Calculated properties

| Formula | Space group | Case | Method | Result | expt. |
|---|---|---|---|---|---|
| BaCa3Sn8 | R32 | - | HISS | mean atomic volume 33.3 Å^3/atom | - |
| Al2AsSb | P3m1 | - | PET-OMAD-S (machine-learned potential) | mean atomic volume 25.9 Å^3/atom | - |
| theta-TaN | - | biaxially strained by +0.75% in the (10-10) plane | r2SCAN | mean atomic volume 10.9 Å^3/atom | unstrained TaN (P-6m2): volume 10.78 Å³/atom (diffraction) |
| 3R graphite (C) | - | uniaxial ε_[11-20] = +2%, ε⊥ = 0 | GFN1-xTB (tight binding) | E_strained − E_unstrained 11.99 meV atom⁻¹; applied uniaxial stress (σ > 0 for tension) 22.04 GPa | - |
| In4NAs3 | Amm2 | biaxially strained by -0.75% in the (001) plane | MACE-MPA-0 (machine-learned potential) | E_strained − E_unstrained 0.522 meV atom⁻¹; half-trace of the in-plane stress tensor (compression negative) -0.437 GPa | - |
| MgAg2SiS4 | I-4 | - | PBEsol | bulk elastic modulus 67 GPa | - |
| BeZnSn2As4 | I-4 | - | r2SCAN | a-axis length 5.730 Å; c 11.55 Å; density 5.352 g cm⁻³; average nearest-neighbor distance ⟨dNN⟩ 2.390 Å; average bond length from Sn to its 4 closest atoms 2.622 Å | - |
| Mo2WRu3Ni6 | C2/m | - | RPA@r2SCAN | ΔE_mix vs. P4/mmm WRuNi2 and P4/mmm MoRuNi2 -21.06 meV atom⁻¹ | - |
| CaZn3Ge | I4mm | - | HSE06 | D(E) averaged from about 0.2 eV below to about 0.2 eV above EF 0.244 states/eV per atom | - |
| Ti2N2O | Cmc2_1 | - | GAM | elastic-constant Debye temperature TD 444.1 K | - |
| PtGaAl2 | Cmcm | - | HSE06 | D(E) averaged from about 0.2 eV below to about 0.2 eV above EF 0.209 states/eV per atom | - |
| ZrO2 | P42/nmc | - | MS-PBEl | mean atomic volume 11.5 Å^3/atom | volume 11.16 Å³/atom (diffraction) |